compound & space group & case & method & remark & result & experiment \\
\hline
barium ruthenium tin oxide (Ba2RuSnO6) & P4/mmm & - & HSE06 & doubtful & elastic constant C33 285.3 GPa; elastic constant C44 95.34 GPa; highest spin magnetic moment among all atomic sites 1.255 μB; νH 0.278; longitudinal wave speed cL in a polycrystal 6.328 km s⁻¹; S-wave velocity of the polycrystalline material 3.509 km s⁻¹ & - \\
indium gallium aluminum phosphide (InGaAlP3) & Pmm2 & - & PBEsol+D3(BJ) & - & directionally averaged hole effective mass (harmonic mean) 0.255 m0 & - \\
Li3AsO4 & I-42m & - & HSE06 & - & formation energy from the elements -1.99 eV per atom & Li3AsO4 (Pmn21): formation enthalpy -1702 kJ/mol (298 K, Barin's thermochemical tables) \\
BiRbSTe & R3m & - & vdW-DF3-opt2 & - & average volume per atom 33.1 A^3/atom & - \\
Ba2TiS2Te2 & I4/mmm & - & PBEsol+DMFT & - & long-time d-shell moment in the paramagnet (maximum over sites) 0.073 μB; largest unscreened (instantaneous) d-shell local moment 1.482 μB; mass enhancement factor 1.053 & - \\
MnCo3 & Pm-3m & - & PBEsol & - & formation energy from the elements 0.01 eV per atom & - \\
niobium hafnium boride (NbHfB2) & Amm2 & - & vdW-DF3-opt1 & - & electronic density of states near the Fermi level (within about 0.2 eV) 0.353 states/eV per atom; mean magnitude of the group velocity on the Fermi surface 5.037 10⁵ m/s & - \\
VTiCSi & P-3m1 & - & r2SCAN & - & average volume per atom 12.0 A^3/atom & - \\
rubidium magnesium silver telluride (RbMgAgTe2) & I-4m2 & +0.5% uniaxial strain along [001] & DD-r²SCANH & - & theoretical minimum direct band gap 2.999 eV & - \\
SrAl4 intermetallic & I4/mmm & on the lattice of SrMg4 & HSE06 & - & electronic density of states near the Fermi level (within about 0.2 eV) 0.458 states/eV per atom & - \\
TaVSn2 & I4mm & - & HSE06 & - & electronic density of states near the Fermi level (within about 0.2 eV) 0.630 states/eV per atom; mean magnitude of the group velocity on the Fermi surface 3.199 10⁵ m/s & - \\
ordered Ge0.5Si0.5S2 & I-4 & - & r2SCAN & without LO-TO splitting & highest optical phonon frequency at Γ 527 cm^-1 & - \\